Calculated properties

[DD-PBE0] C₂H₅N₇O₄ [#14]: calculated band gap = 4.69 eV
[PBEsol] MnPd5As [P4/mmm], spins up-up-down: calculated band gap = 0.00 eV
[HSE06] orthorhombic AgCNS [#58], under uniaxial strain of +2% in the [001] direction: calculated band gap = 3.57 eV; vs observed: AgCNS (C2/c): band gap 3.4 eV (powder, nanostructure, diffuse reflectance)
[GFN1-xTB (tight binding)] MoSSe₃W [#6], +1.6% [010] uniaxial strain, lateral dimensions fixed (remark: doubtful: it relaxed to a cell whose proportions differ from the given one's by over 8%): electron effective mass = 0.94 electron masses
[HSE06] CrHf₂N₅Zr₂ [#71], ferromagnetic (001) planes stacked antiferromagnetically: magnetic moment = 0.00 μB per atom
[HSE06] A15 Cr₃Pt [#223]: density of states within about 0.2 eV of the Fermi level = 1.079 states/eV per atom
[LDA] C15 Pt₂Pu: magnetic moment = 1.70 μB per atom
[PBEsol] GaMn₄V₃ [#47]: lattice constant a = 2.878 Å, lattice constant b = 4.022 Å, lattice constant c = 8.026 Å, density = 7.905 g/cm³, mean distance to the nearest neighbour = 2.436 Å